First-principles data

MnCoPt3Ni3 (P-4m2) was studied in SevenNet-l3i5 (machine-learned potential), where its atomic volume equals 13.0 Å^3/atom.
Within MACE-MPA-0 (machine-learned potential), Mg₃GaAlO₆ (R3m, no. 160) (+1.5% uniaxial strain along [0001]) is found to have an atomic volume of 11.4 Å^3/atom.
MgPbS₂ (Pmmn, no. 59) (-1% uniaxial strain along [100]) was studied in MACE-MPA-0 (machine-learned potential), where its atomic volume equals 22.5 Å^3/atom.
Within r²SCAN, BaSrHf₂O₆ (Imm2, no. 44) is found to have an atomic volume of 14.0 Å^3/atom.
Within GGA-PBE, Sc₂InAl₃N₆ (C2/m, no. 12) is found to have an atomic volume of 10.5 Å^3/atom.
Within GGA-PBE, Pt₂Ni₂GeSi₃ (Pm, no. 6) (+0.75% uniaxial strain along [100]) is found to have an atomic volume of 14.2 Å^3/atom.
Within PBE+D3, wurtzite InN is found to have an atomic volume of 16.2 Å^3/atom. Experimentally, InN (P63mc) has a volume of 15.39 Å³/atom (diffraction).
S (P3₁21, no. 152) was studied in PBE+D3(BJ)+SOC, where its atomic volume equals 22.6 Å^3/atom. Experiment gives S (Fddd) a volume of 25.76 Å³/atom (298 K, diffraction).
Within r2SCAN+D3(BJ)-ATM, Sn₃Ge₃As₈ (R3̄m, no. 166) (at 2 GPa) is found to have an atomic volume of 23.5 Å^3/atom.
Within SevenNet-l3i5 (machine-learned potential), Ta₂Nb₂As₄SbP₃ (Cm, no. 8) (-1% biaxial strain in the (010) plane) is found to have an atomic volume of 17.8 Å^3/atom.
LaTaO₄ (C2/c, no. 15) was studied in GGA-PBE, where its atomic volume equals 14.1 Å^3/atom. In experiments on LaTaO4 (Cmc21), the volume is 13.61 Å³/atom (diffraction).
galena (PbS) (Fm3̄m, no. 225) was studied in MS2, where its atomic volume equals 26.0 Å^3/atom. Experimentally, it has a volume of 26.15 Å³/atom (diffraction).
GeTi₂O₆ (C2, no. 5) was studied in MACE-MPA-0 (machine-learned potential), where its atomic volume equals 18.2 Å^3/atom.
AlBNAs (R3m) (-0.75% biaxial strain in the (0001) plane) was studied in GGA-PBEsol, where its atomic volume equals 12.2 Å^3/atom.
TiCrBi (P-62m) was studied in r²SCAN (remark: doubtful), where its atomic volume equals 20.3 Å^3/atom.
Within GGA-PBE, B2 HfRu (Pm-3m) is found to have an atomic volume of 17.1 Å^3/atom. As measured, it has a volume of 16.77 Å³/atom (diffraction).
Within MACE-MPA-0 (machine-learned potential), Ga₃AlP₂Sb₂ (Amm2, no. 38) is found to have an atomic volume of 24.9 Å^3/atom.
Pb2Sn8Se5Te5 (Cm) was studied in DFT-LDA, where its atomic volume equals 28.6 Å^3/atom.
Mo₃VS₇Se (Cm, no. 8) (at 4 GPa) was studied in GFN1-xTB (tight binding), where its atomic volume equals 16.1 Å^3/atom.
Ca₂BiNbO₆ (P4/mmm, no. 123) was studied in GGA-PBE, where its atomic volume equals 15.2 Å^3/atom.
Within GGA-PBE, RuNi3GeSi3 (Pm) is found to have an atomic volume of 13.0 Å^3/atom.
Within GGA-PBE, Mg6S3Te2Se (P31m) (+1% biaxial strain in the (0001) plane) is found to have an atomic volume of 27.4 Å^3/atom.
Ga₅Sb₄Bi (Cm, no. 8) was studied in PET-OMat-S (machine-learned potential), where its atomic volume equals 30.7 Å^3/atom.
Within GGA-PBE, moissanite-6H (SiC) (+1.6% biaxial strain in the (0001) plane) is found to have an atomic volume of 10.9 Å^3/atom. Measurements on unstrained SiC (6-layer polytype, P63mc) find a volume of 10.36 Å³/atom (diffraction).